Calculations on Ru4Pt2NiAl7 in P4mm (at 2 GPa) with DFT (PBEsol) yield a density of states within about 0.4 eV of the Fermi energy of 0.442 states/eV per atom.

Calculations on L10 FePt in P4/mmm, no. 123 with r2SCAN meta-GGA yield a density of states within about 0.4 eV of the Fermi energy of 0.695 states/eV per atom and a largest local magnetic moment (spin contribution) of 3.250 μB. Experiment gives it an ordered moment of 2.8 μB (for Fe, by neutron diffraction, on a bulk sample).